First-principles data

Crystal, Space group, System, Functional, Remark, Result, measured
C2H18CdN2O12S2, P-1, under 1 GPa, rVV10, doubtful, hole mass (harmonic mean over directions) 3.854 m_e, -
C2H6Zn, P21/c, at 4 GPa, r²SCAN+D4, -, electron effective mass 0.86 electron masses, -
Ga6BN2As5, Cm, -, GGA-PBEsol, -, formation energy -0.16 eV per atom, -
wolframite indium orthoniobate, -, -, HSE06 hybrid DFT, -, lattice constant a 4.843 Å; lattice constant b 5.791 Å; lattice constant c 5.140 Å; density 6.261 g/cm³; mean distance to the nearest neighbour 1.946 Å, "a = 4.836, b = 5.771, c = 5.144 Å (powder X-ray diffraction, on the paper's own axes)"
HgCd4S2Te3, R3m, same cell size and shape as HgZn4S2Te3, HSE06 hybrid DFT, -, calculated band gap 0.53 eV, -
InCl3, -, sheet, HLE17, -, ionization energy 10.05 eV, -
Mo3S4Se2, Cm, under 4 GPa, GFN1-xTB (tight binding), -, volume 17.2 Å³ per atom, -
MgHg3SeTe3, P3m1, -, PET-MAD-S 1.6 (machine-learned potential), -, shear modulus (Hill average) 11.41 GPa; Young's modulus (Hill average) 31.20 GPa; elastic constant C11 54.94 GPa; elastic constant C12 33.34 GPa; elastic constant C13 26.82 GPa; elastic constant C33 68.51 GPa, -
V2FeNi5, Cmmm, -, GGA-PBEsol, -, magnetic moment 0.20 μB per atom, -
AgH2OCl, Pmma, +1% biaxial strain in the (001) plane, GGA-PBEsol, -, volume 13.3 Å³ per atom, -
carbon ditelluride (CTe2), Pbcn, -, rev-vdW-DF2, -, calculated band gap 0.59 eV, -
In4GaP4Bi, R3m, biaxially strained by -2% in the (0001) plane, GFN1-xTB (tight binding), -, "energy relative to the unstrained cell 7.285 meV/atom; mean in-plane stress, positive in tension -2.077 GPa", -
Na2MoF6, P-31m, -, r2SCAN meta-GGA, -, formation energy -2.89 eV per atom, -
VRh2, I4/mmm, -, MACE-MPA-0 (machine-learned potential), -, bulk modulus 214 GPa, -
Mg2Sc6O, Fm-3m, under 4.5 GPa, r2SCAN meta-GGA, -, lattice constant a 8.913 Å; density 3.136 g/cm³; mean distance to the nearest neighbour 2.410 Å; shortest distance from Mg to its first shell of neighbours 3.151 Å; longest distance from Mg to its first shell of neighbours 3.151 Å; change in volume -5.937 %, -
CdI2, -, sheet, WC, -, hole mass (harmonic mean over directions) 0.799 m_e, -